AlAs (aluminum arsenide), under 2 GPa by DFT (PBEsol) => theoretical band gap 1.3 eV; vs observed: AlAs (F-43m) at ambient pressure: band gap 2.16 eV
CdTe (cadmium telluride) by r2SCANh => theoretical band gap 1.7 eV; vs observed: band gap 1.44 eV (298 K)
bcc barium metal, under 1.5 GPa by PBEsol+SOC => theoretical band gap 0.0 eV; vs observed: Ba (Im-3m) at ambient pressure: band gap 0 eV (a metal, no gap)
LiGaO2 (I41/amd), on the lattice of LiInO2 by HSE06@PBE => theoretical band gap 3.4 eV; vs observed: unstrained LiGaO2 (Pna21): band gap 5.6 eV (powder, optical band gap)
MoW2 (I4/mmm) by DFT-LDA => theoretical band gap 0.0 eV
MgZnO2 (P-4m2), -2% (100) biaxial strain by PBE0@PBE => theoretical band gap 4.5 eV; vs observed: Mg0.5Zn0.5O (alloy): band gap 4.5 eV (film, metastable solid solution)
CaMg2Bi2 (P-3m1), under 1 GPa by GLLB-SC => theoretical band gap 1.5 eV
antifluorite magnesium silicide by GW (G0W0@PBE) => theoretical band gap 0.6 eV; vs observed: band gap 0.71 eV (polycrystal)
B3 beryllium sulphide, under 6 GPa by GW (G0W0@PBE) => theoretical band gap 4.3 eV; vs observed: BeS (F-43m) at ambient pressure: band gap 5.5 eV
YScIn2N4 (R3m) by HSE06 hybrid DFT => theoretical band gap 2.2 eV
In3P2As (P3m1) by PBE0 => theoretical band gap 1.6 eV
MgBe2N2 (P-3m1), -0.5% strain applied along the [0001] axis by GW (G0W0@PBE) => theoretical band gap 5.7 eV